Task: estimate the r²SCAN result for Hg2SSe [R3m] (R3m order with 25% unlike pairs).
Answer: mean atomic volume 27.9 Å3/atom

Q: What does rev-vdW-DF2 give for In2S3 [R-3m]?
A: The mean atomic volume is 22.5 Å3/atom.
As measured, In2S3 (R-3c) has a volume of 21.83 Å³/atom (diffraction).

Task: estimate the PET-OMat-S (machine-learned potential) result for Sn2Si4C5Ge [Pmm2] (at p = 5 GPa).
Answer: mean atomic volume 13.2 Å3/atom

Q: What does rev-vdW-DF2 give for Pt3S5Se [R3]?
A: The mean atomic volume is 18.6 Å3/atom.

Task: estimate the r²SCAN result for Sc5HfN5 [C2/m] (at p = 6 GPa).
Answer: mean atomic volume 12.2 Å3/atom

Q: What does r²SCAN give for ferroelectric LiNbO3 [R3c]?
A: The mean atomic volume is 10.6 Å3/atom.
As measured, it has a volume of 10.62 Å³/atom (diffraction).

Q: What does CHGNet 0.3.0 (machine-learned potential) give for full-Heusler HfNi2Sn?
A: The mean atomic volume is 15.5 Å3/atom.
In experiments on it, the volume is 15.19 Å³/atom (diffraction).

Q: What does rev-vdW-DF2 give for ordered Zr0.5Ti0.5Te2 [P2/m] (uniaxially strained by -1% along [001])?
A: The mean atomic volume is 28.0 Å3/atom.

Task: estimate the HSEsol result for Ni2Co4Al3 [P-3m1].
Answer: mean atomic volume 11.5 Å3/atom

Task: estimate the SevenNet-l3i5 (machine-learned potential) result for BaOsGeO6 [P312].
Answer: mean atomic volume 14.9 Å3/atom

Q: What does HSE06 give for Pd2Ga [C2/m]?
A: The mean atomic volume is 14.8 Å3/atom.
In experiments on Pd2Ga (Pnma), the volume is 14.43 Å³/atom (295 K, diffraction).

Q: What does PET-MAD-S 1.6 (machine-learned potential) give for Zr3Bi2Sb [Cmcm] (uniaxially strained by -1.5% along [010])?
A: The mean atomic volume is 24.6 Å3/atom.

Task: estimate the r²SCAN-L result for HgCd7S6Se2 [P3m1].
Answer: mean atomic volume 26.6 Å3/atom

Q: What does SevenNet-0 (machine-learned potential) give for TiTaMn4 [P-3m1]?
A: The mean atomic volume is 13.0 Å3/atom.

Q: What does PET-MAD-S 1.6 (machine-learned potential) give for NiCo3Ge3Si [R3]?
A: The mean atomic volume is 11.7 Å3/atom.

Q: What does r²SCAN+rVV10 give for Nb3NiO8 [Cm]?
A: The mean atomic volume is 13.0 Å3/atom.

Q: What does HSE06 give for CuAl2S3I [Cm]?
A: The mean atomic volume is 22.6 Å3/atom.

Q: What does r²SCAN-L give for AgSnBi2Te4 [P2/m] (at p = 4 GPa)?
A: The mean atomic volume is 29.3 Å3/atom.

Task: estimate the rev-vdW-DF2 result for PdGeS2Te [C2/m].
Answer: mean atomic volume 24.1 Å3/atom

Q: What does HSE06 give for ordered Ca2Sn0.5Ge0.5S3 [C2/m]?
A: The mean atomic volume is 23.0 Å3/atom.

Q: What does CHGNet 0.3.0 (machine-learned potential) give for C40 VSi2 [P6222] (+0.5% biaxial strain in the (11-20) plane)?
A: The mean atomic volume is 12.8 Å3/atom.
In experiments on unstrained VSi2 (P6422), the volume is 12.82 Å³/atom (diffraction).

Q: What does HSE06 give for V5WRu4 [P4/mmm]?
A: The mean atomic volume is 13.4 Å3/atom.

Task: estimate the PBEsol result for B2O3-I (relaxed from P3121).
Answer: mean atomic volume 9.1 Å3/atom
Experiment gives B2O3 (P3121) a volume of 9.05 Å³/atom (diffraction).

Q: What does HSE06+D3 give for C2H3P [Cmc2_1] (at p = 1.5 GPa)?
A: The mean atomic volume is 12.0 Å3/atom.

Task: estimate the r²SCAN result for Ca2AsH [P4/nmm].
Answer: mean atomic volume 20.0 Å3/atom

Q: What does PBEsol give for TiLiAu [I4mm] (remark: not the ground state)?
A: The mean atomic volume is 15.4 Å3/atom.

Q: What does HSE06 give for Al2Ga4SbPAs4 [Cm]?
A: The mean atomic volume is 23.5 Å3/atom.

Q: What does EAM (force field) give for Ta2Ni3 [P4/nmm] (-1% (001) biaxial strain) (remark: doubtful: it relaxed to a cell whose proportions differ from the given one's by over 8%)?
A: The mean atomic volume is 13.2 Å3/atom.

Task: estimate the MACE-MPA-0 (machine-learned potential) result for Sr2PdAuIn4 [Amm2].
Answer: mean atomic volume 25.8 Å3/atom

Q: What does r²SCAN give for TiAu2Zn [P4/mmm]?
A: The mean atomic volume is 16.3 Å3/atom.

Task: estimate the r²SCAN result for CuScSnSe4 [Imma].
Answer: mean atomic volume 23.7 Å3/atom

Task: estimate the PET-OMat-S (machine-learned potential) result for Mg2MnSe3 [Imm2] (at p = 2 GPa).
Answer: mean atomic volume 25.4 Å3/atom